Formula; Symmetry; System; Theory; Remark; Volume [Å³/atom]; experiment
monoclinic NaN3; -; -; PET-OMat-S (machine-learned potential); -; 15.2; -
Y4FeRuNi2; I4/mmm; -2.25% biaxial strain in the (110) plane; r²SCAN+rVV10; -; 18.3; -
Pb2Sn2SeTe3; R3m; -; rev-vdW-DF2; -; 33.4; -
Hf3Te; Pm-3m; -; DFT (PBEsol); -; 20.7; -
Cd2MgZn3Te6; P1; -; SevenNet-0 (machine-learned potential); -; 32.5; -
Rb2NbSeCl5; I4mm; under 2 GPa; optB88-vdW; -; 26.1; -
ZrTiSe2Te2; P3m1; -; r²SCAN+rVV10; -; 26.5; -
Ba2InSn3; Cm; -; HSEsol; -; 32.5; -
ScPdCuGe2; I-4m2; -; HSE06 hybrid DFT; -; 16.5; -
CaVO2H; P4/mmm; -; r2SCAN meta-GGA; "not the ground state; doubtful"; 10.2; -
YCd2; P6/mmm; -; r²SCAN-L; -; 24.5; YCd2 (P-3m1): volume 24.09 Å³/atom (diffraction)
BaCaAs12; Pm; -; r2SCAN meta-GGA; -; 24.8; -
ScInAl2O6; P-3m1; under 8 GPa; HSE06 hybrid DFT; -; 10.2; -
Cd2HgZnTe4; Cm; -; HSE06 hybrid DFT; -; 33.7; -
V4In2CO; P-3m1; -; r2SCAN meta-GGA; -; 13.6; -
LaGa6Al; P4/mmm; -; HSE06 hybrid DFT; -; 20.3; -
ZnHgIn2F10; P-1; -; PET-MAD-S 1.6 (machine-learned potential); -; 14.2; -
RhPt2Sn; P4/mmm; +1.2% uniaxial strain along [110]; r²SCAN+SOC; -; 15.9; -
Sr2TeH2; I4/mmm; -; DFT (PBEsol); -; 21.7; -
beta-HgS; -; -; Stillinger-Weber (force field); -; 25.1; volume 25.05 Å³/atom (diffraction)
SrBi2S6; P-31m; -; r2SCAN meta-GGA; -; 28.2; -
SrNi2As2; I4/mmm; -; MACE-MPA-0 (machine-learned potential); -; 17.9; -
LiSnAs; R-3m; (10-10) biaxial strain, ε = -1%; r2SCAN meta-GGA; -; 22.0; -
LuZn2SbSO5; P1; -; DFT (PBEsol); -; 13.0; -
GeSi10C; P3m1; -; SG4; -; 18.4; -
Pb3SSeTe; P3m1; -; PET-OMat-S (machine-learned potential); doubtful: it relaxed to a cell whose proportions differ from the given one's by over 8%; 40.2; -
SrC2; C2/m; -; DFT-LDA; -; 18.3; SrC2 (I4/mmm): volume 19.09 Å³/atom (diffraction)
BaMg5P4; P-3m1; -; DFT (PBEsol); -; 21.8; -
Sc2Ni2Zn; Immm; -; MACE-MPA-0 (machine-learned potential); -; 16.1; -
Cs3AgTe; P63/m; -1% uniaxial strain along [0001]; HSE06 hybrid DFT; -; 50.2; -
HfZrCSb; P-6m2; -; HSE03+SOC; -; 17.5; -
CdHg3Bi4As4; P3m1; -; HSE06 hybrid DFT; -; 28.3; -